Simulation summary

formula & space group & system & method & remark & volume [Å³/atom] & experiment \\
\hline
orthorhombic FeZn2 & Pnma & - & DFT (PBEsol) & - & 12.5 & - \\
orthorhombic CuLaS3Sr & Cmcm & +1.6% uniaxial strain along [010] & DFT (PBEsol) & - & 23.1 & - \\
tetragonal Co6IrMo & P4/mmm & - & SevenNet-0 (machine-learned potential) & - & 11.6 & - \\
Zr2SnSSe5 & P3m1 & - & r²SCAN+D3(BJ) & doubtful & 25.3 & - \\
huntite-type Al3B4O12Y & - & at 16 GPa & PET-OMat-S (machine-learned potential) & - & 8.6 & Al3B4O12Y (R32) at ambient pressure: volume 9.03 Å³/atom (diffraction) \\
tetragonal AlIrO4 & I41md & -2% uniaxial strain along [110] & MACE-MPA-0 (machine-learned potential) & - & 10.0 & - \\
monoclinic Au7Ga2In2 & C2/m & at 5 GPa & r2SCAN meta-GGA & - & 19.0 & - \\
Cd2Hg3Te5 & R3m & - & Stillinger-Weber (force field) & - & 33.8 & - \\
tetragonal Gd2HfN2S2 & I4/mmm & - & DFT (PBEsol) & - & 17.1 & - \\
monoclinic AlO6V2 & C2/m & - & DFT (PBEsol) & - & 12.3 & - \\
TaTi3SiC2 & Cmcm & - & r2SCAN meta-GGA & - & 12.8 & - \\
RhCuAl4 & C2/m & - & HSE06 hybrid DFT & - & 14.2 & - \\
cubic lithium hexahydridoplatinate(IV) & Fm-3m & -2% uniaxial strain along [110] & HSE06 hybrid DFT & - & 8.1 & - \\
rhombohedral lead metastannate & R-3 & - & r2SCAN meta-GGA & - & 17.2 & PbSnO3 (Fd-3m): volume 15.39 Å³/atom (diffraction) \\
Au2ScAsSe4 & I-4 & - & HSE06 hybrid DFT & - & 27.1 & - \\
Zr6NiBi2 & P-62m & - & HISS & - & 21.8 & - \\
trigonal NiSc3Zn2 & P-3m1 & at 12 GPa & PET-MAD-S 1.6 (machine-learned potential) & - & 15.5 & - \\
tetragonal InPb2 & I4/mmm & - & vdW-DF3-opt1 & - & 29.4 & - \\
C20H14N2O8 & P-1 & - & rVV10 & - & 9.5 & volume 9.84 Å³/atom (296 K, diffraction) \\
tetragonal CuIrNi6 & P4/mmm & - & r2SCAN meta-GGA & - & 11.2 & - \\
tetragonal Cd2TiZn & P4/mmm & - & TM & - & 17.6 & - \\
L11 CuPt & R-3m & - & r2SCAN meta-GGA & - & 13.6 & - \\
cubic CoGeIrMn & F-43m & - & optB88-vdW & - & 13.2 & - \\
LaYCu4Si4 & Cmmm & - & HISS & - & 16.4 & - \\